DFT results

Compound & Symmetry & Case & Method & Remark & Result & lab value \\
\hline
Ba2LaRuO6 & R-3 & at 5 GPa & RPBE & - & maximum local spin moment 1.929 μB & Ba2LaRuO6 (P-1) at ambient pressure: ordered moment 1.96 μB (powder, for Ru, neutron diffraction) \\
V3SbF12 & Im-3m & - & r²SCAN & - & maximum local spin moment 1.870 μB & - \\
strontium nickel tungsten oxide (Sr2NiWO6) & I4/m & - & r²SCAN & - & maximum local spin moment 1.687 μB & ordered moment 1.9 μB (tetragonal B-site ordered double perovskite, for Ni, 1.5 K, neutron powder diffraction) \\
rutile VO2 & - & - & HSE03 & - & maximum local spin moment 1.044 μB & - \\
chromium aluminum nitride (CrAl2N3) & Pmmn & - & GGA-PBE & not the ground state & maximum local spin moment 2.788 μB & - \\
barium iron molybdenum selenide (Ba2FeMoSe6) & I4/m & - & HSE & doubtful & maximum local spin moment 3.394 μB & - \\
Mn2ZrSnO6 & R3 & - & GGA-PBE & - & maximum local spin moment 4.242 μB & - \\
intermetallic Mn2PtPd & Pmmm & +1.2% [100] uniaxial strain & GGA-PBEsol & - & maximum local spin moment 3.565 μB; E(ε) − E(0) 1.146 meV atom⁻¹; uniaxial stress (+ tensile, − compressive) 2.287 GPa & unstrained Mn2PtPd (alloy, P4/mmm): ordered moment 4.09 μB (for Mn, 296 K, neutron powder diffraction) \\
chromium aluminum vanadium selenide (Cr2AlVSe6) & R3 & using the Cr2AlNbSe6 cell parameters & GGA-PBEsol & - & maximum local spin moment 2.941 μB & - \\
SrScFeMnO6 & R3 & - & PBE+U & - & maximum local spin moment 4.270 μB & - \\
sodium barium manganese fluoride (NaBaMnF6) & Cc & - & r²SCAN & - & maximum local spin moment 3.740 μB & - \\
SrSnCrNbO6 & F-43m & - & PBE+U & not the ground state & maximum local spin moment 2.798 μB & - \\
Sr2NiTeO6 & I4/m & -0.5% [001] uniaxial strain & r²SCAN & not the ground state & maximum local spin moment 1.669 μB & - \\
beryllium cobalt oxide (BeCo2O3) & Imm2 & - & GGA-PBE & - & maximum local spin moment 2.207 μB & - \\
sodium copper palladium fluoride (Na4CuPdF8) & P-1 & (001) plane strained biaxially by +1.2% & r2SCAN+D3(BJ)-ATM & - & maximum local spin moment 0.761 μB & - \\
intermetallic Mn2AlSn2 & Cmce & - & GGA-PBE & - & maximum local spin moment 2.510 μB & - \\
MnO & Pmc21 & - & BLYP+U & - & maximum local spin moment 4.500 μB & MnO (Fm-3m): ordered moment 5 μB (for Mn, neutron diffraction) \\
chromium chloride (CrCl3) & - & 2D sheet & rSCAN & - & maximum local spin moment 2.789 μB & - \\
BaNi2N2O8 & R-3 & - & PW91 & - & maximum local spin moment 1.465 μB & - \\
LiBiCr4O8 & Imm2 & - & r²SCAN & - & maximum local spin moment 2.816 μB & - \\
lithium barium iron fluoride (LiBaFeF6) & P-31c & - & r²SCAN & - & maximum local spin moment 4.290 μB & - \\
CuCrO2 & C2/m & +1.6% uniaxial strain along [001] & GGA-PBEsol & - & maximum local spin moment 2.648 μB; E(ε) − E(0) 1.666 meV atom⁻¹; uniaxial stress (+ tensile, − compressive) 3.658 GPa & unstrained CuCrO2 (R-3m): ordered moment 2.8 μB (single crystal, for Cr, 5 K, neutron diffraction) \\
hexagonal CrTe & - & - & HSE & not the ground state & maximum local spin moment 3.777 μB & ordered moment 2.45 μB (NiAs type, for Cr) \\
Fe & I-43m & - & GGA-PBE & - & maximum local spin moment 2.903 μB & Fe (fcc, Fm-3m): ordered moment 0.7 μB (for Fe, metastable fcc phase) \\